formula, space group, case, functional, remark, result, lab value
cesium thallium fluoride (Cs4TlF5), No. 79, -, PBEsol, -, V/N 25.4 Å3/atom, -
lithium tetraiodoaluminate, No. 82, -, N12, doubtful: it relaxed to a cell whose proportions differ from the given one's by over 8%, elastic Debye temperature θD 65.37 K, -
8H-zinc sulfide, No. 186, "-3.6% biaxial strain in the (10-10) plane, other dimensions held", r2SCAN, without LO-TO splitting, maximum zone-center phonon frequency (no LO-TO splitting) 377 1/cm, unstrained ZnS (F-43m): highest zone-centre phonon = 277 cm⁻¹ (Raman scattering at room temperature)
Ca4LaB3O10, No. 8, at 7.5 GPa, r2SCAN, -, a 7.983 Å; lattice constant b 15.69 Å; lattice parameter c 3.554 Å; crystal density 3.742 g/cm^3; average distance from each atom to its closest neighbor 1.664 Å; d_min(Ca–first shell) 2.229 Å, "Ca4LaB3O10 (Cm): a = 8.168, b = 16.081, c = 3.63 Å (X-ray diffraction, on the paper's own axes)"
AgAuCuPSe4, No. 82, -, LDA, -, V/N 22.0 Å3/atom, -
chromium zinc tin oxide (CrZnSn2O6), No. 146, -, r2SCAN, -, V/N 11.6 Å3/atom, -
ZrTiCl5F, No. 107, -, PBEsol, not the ground state, magnetic moment per atom 0.23 μB per atom, -
barium magnesium sulfide (BaMgS2), No. 63, -, SOGGA, -, lowest optical phonon frequency at Γ (imaginary shown as negative) -49.33 1/cm, -
Sr2LaBiO6, R-3, on the lattice of Ca2LaBiO6, HSE06, -, theoretical direct band gap 4.533 eV, -
iron bismuth oxide (FeBiO4), No. 65, -, r2SCAN, -, V/N 12.1 Å3/atom, -
γ-TiCu, No. 129, "+3% biaxial strain in the (110) plane, other dimensions held", SevenNet-l3i5 (machine-learned potential), without LO-TO splitting, maximum zone-center phonon frequency (no LO-TO splitting) 262 1/cm, -
Ca5As7P, Cm, -, PET-OMAD-S+D3(BJ) (machine-learned potential), -, transverse sound velocity vt of the polycrystalline aggregate 2.902 km s⁻¹; elastic Debye temperature θD 336.6 K, -
phosphorus pentafluoride, No. 194, at 1 GPa, HSE06+D3, without LO-TO splitting, maximum zone-center phonon frequency (no LO-TO splitting) 1012 1/cm, -
vanadium molybdenum oxide (V2MoO8), No. 35, "+2% biaxial strain in the (001) plane, other dimensions held", LDA, -, theoretical direct band gap 0.882 eV, -
titanium gold silicide (TiAuSi2), No. 123, on the lattice of TiAuAl2, r2SCAN, -, density of states within about 0.2 eV of the Fermi energy 0.522 states/eV per atom; average band velocity magnitude at EF 4.791 10⁵ m/s; direction-averaged Drude plasma frequency 5.421 eV; ab-plane unscreened plasma frequency 5.149 eV; Drude ħω_p (c-axis component) 5.928 eV; orientation-averaged ρλ product 10.91 10⁻¹⁶ Ω m², -
Ba2ZnAsP, Ima2, -, PET-MAD-S 1.6+D3(BJ) (machine-learned potential), -, V/N 28.8 Å3/atom, -
Heusler MgNi2In, -, -, PET-OMat-S (machine-learned potential), -, formation energy -0.20 eV atom⁻¹, -
Cs2POF5, No. 107, -, PBEsol, -, bulk modulus B0 19 GPa, -
yttrium scandium indium nitride (YScInN3), No. 156, -, PBEsol, -, V/N 12.6 Å3/atom, -
Cd5HgSTe5, P3m1, -, TM, -, theoretical bandgap 0.29 eV, -
Ti-Ir compound TiIr, No. 65, -, MACE-MPA-0 (machine-learned potential), -, V/N 14.9 Å3/atom, TiIr (P4/mmm): volume = 14.74 Å³/atom (diffraction)
chalcopyrite silver aluminum telluride, -, +0.8% biaxial strain in the (110) plane, r2SCAN, -, strain component in the direction normal to (110) -0.715 %, -
Al4N2PAs, No. 160, -, MS-PBEl, -, density of states within about 0.2 eV of the Fermi energy 0.082 states/eV per atom, -
ceria (CeO2), No. 225, "+2.4% uniaxial strain along [110], other dimensions held", HSE06+BSE, doubtful, binding energy E_bind of the lowest momentum-direct exciton 0.430 eV; energy of the lowest optically active exciton 3.102 eV; n_BSE(589 nm) 2.793, "unstrained CeO2 (cubic, Fm-3m): refractive index = 2.2 (at 5000 nm)"
boron selenide, No. 36, -, r2SCAN, -, static dielectric constant κ 8.8, -
La-Au-Sn compound LaAuSn, No. 186, -1% biaxial strain in the (0001) plane, HSE06, -, E(ε) − E(0) 2.565 meV/atom; average in-plane stress (σxx + σyy)/2 (tensile > 0) -1.518 GPa, -
cesium hexafluorobromate, No. 166, +0.75% biaxial strain in the (11-20) plane, HSE06, -, a 5.929 Å; lattice parameter c 16.27 Å; crystal density 3.308 g/cm^3; average distance from each atom to its closest neighbor 2.048 Å; d_min(Cs–first shell) 3.354 Å; maximum first-shell Cs–neighbour separation r_max 3.397 Å, -
cadmium lead selenide (Cd3PbSe4), No. 221, -, HSEsol, -, transverse sound velocity vt of the polycrystalline aggregate 2.027 km s⁻¹; elastic Debye temperature θD 234.7 K, -
Sr2GeSiN4, No. 82, -, MACE-MPA-0+D3(BJ) (machine-learned potential), -, V/N 13.5 Å3/atom, -
Rh-Zr-Cd compound Rh2Zr3Cd, No. 69, -, r2SCAN, -, crystal density 7.655 g/cm^3; average distance from each atom to its closest neighbor 2.750 Å; a 6.156 Å; lattice constant b 9.082 Å; lattice parameter c 9.185 Å; mean distance between the zirconium site and the 10 closest atoms 3.007 Å, -
magnesium cadmium mercury telluride (Mg2CdHgTe4), No. 156, +1% biaxial strain in the (0001) plane, HSE06, -, strain component in the direction normal to (0001) -0.761 %, -
V-Au compound VAu7, No. 225, -, LDA, -, V/N 16.3 Å3/atom, -